Formula, Symmetry, measured, Functional, Remark, Result
H-form P4O10, -, "a = 10.31, c = 13.3 Å (metastable rhombohedral, hexagonal axes)", rVV10, -, lattice constant a 10.000 Å; lattice constant c 13.539 Å
RhPb, P6/mmm, "a = 5.678, c = 4.428 Å (CoSn type, X-ray diffraction)", rev-vdW-DF2, -, lattice constant a 5.717 Å; lattice constant c 4.488 Å
rock-salt SrO, Fm-3m, a = 5.156 Å (cubic), vdW-DF-cx, -, lattice constant a 5.136 Å
antifluorite Li2Se, Fm-3m, a = 6.017 Å (antifluorite), r2SCANh, -, lattice constant a 5.985 Å
rocksalt NbC, Fm-3m, a = 4.469 Å (face-centred cubic), r2SCAN+D3, -, lattice constant a 4.466 Å
rocksalt RbH, -, "a = 6.037 Å (rock salt, X-ray diffraction)", r2SCAN+rVV10, -, lattice constant a 5.948 Å
PtHg2 intermetallic, P4/mmm, "a = 4.68, c = 2.91 Å", RPBE, -, lattice constant a 4.901 Å; lattice constant c 2.994 Å
Zr2InC MAX phase, -, "a = 3.34, c = 14.91 Å (MAX phase)", r2SCAN+D3, -, lattice constant a 3.349 Å; lattice constant c 14.954 Å
cesium dysprosium zinc telluride (CsDyZnTe3), Cmcm, "a = 4.384, b = 16.709, c = 11.619 Å (153 K, diffraction, on the paper's own axes)", RPBE, -, lattice constant a 4.518 Å; lattice constant b 17.937 Å; lattice constant c 11.933 Å
thallium telluride (Tl2Te3), Cc, -, BEEF-vdW, -, lattice constant a 12.355 Å; lattice constant b 6.972 Å; lattice constant c 10.627 Å; cell angle β 121.67 degrees
mercury chloride (HgCl2), Pnma, "a = 12.735, b = 5.963, c = 4.325 Å (diffraction, on the paper's own axes)", r²SCAN, -, lattice constant a 12.900 Å; lattice constant b 5.973 Å; lattice constant c 4.385 Å
ZrIrSn, P-62c, "a = 7.321, c = 7.322 Å (single crystal, single-crystal X-ray diffraction)", GGA-PBE, -, lattice constant a 7.393 Å; lattice constant c 7.401 Å
orthorhombic SiS2, Ibam, "a = 5.564 Å (structure determination, on the paper's own axes)", BLYP, it relaxed far from the starting structure, lattice constant a 10.456 Å; lattice constant b 18.296 Å; lattice constant c 5.692 Å
cubic BaTiO3, -, a = 4.009 Å (diffraction), BEEF-vdW, -, lattice constant a 4.034 Å
beta-NaFeO2, -, "a = 5.672, b = 7.136, c = 5.377 Å (diffraction, on the paper's own axes)", vdW-DF3-opt2, -, lattice constant a 5.666 Å; lattice constant b 7.003 Å; lattice constant c 5.399 Å
orthorhombic SrPbO3, Pnma, "a = 5.964, b = 8.32, c = 5.86 Å (diffraction, on the paper's own axes)", RPBE, -, lattice constant a 6.162 Å; lattice constant b 8.565 Å; lattice constant c 6.012 Å
wolframite-type MnMoO4, P2/c, -, GGA-PBEsol, -, lattice constant a 4.630 Å; lattice constant b 5.631 Å; lattice constant c 4.926 Å; cell angle β 90.58 degrees
aluminum nitride (AlN), F-43m, a = 4.37 Å (zincblende), r2SCAN+rVV10, -, lattice constant a 4.365 Å
MnGeO3, Pbca, "a = 5.437, b = 19.245, c = 9.228 Å (diffraction, on the paper's own axes)", B3LYP, -, lattice constant a 5.548 Å; lattice constant b 19.470 Å; lattice constant c 9.444 Å
SrGeO3, Pm-3m, -, optB86b-vdW, -, lattice constant a 3.823 Å
hcp Tb, P63/mmc, "a = 3.604, c = 5.698 Å (hexagonal)", B3LYP, -, lattice constant a 3.672 Å; lattice constant c 5.826 Å
cubic diamond (C), -, "a = 3.567 Å (diamond, 298 K, recovered after high-pressure laser heating, powder XRD)", rVV10, -, lattice constant a 3.581 Å
KNbO3, Pm-3m, "a = 4.021 Å (cubic perovskite, cubic phase, above Curie temperature)", r2SCAN+D3, -, lattice constant a 3.986 Å
fluorite-type LuH2, Fm-3m, a = 5.033 Å (fluorite type), revPBE+D3, -, lattice constant a 4.945 Å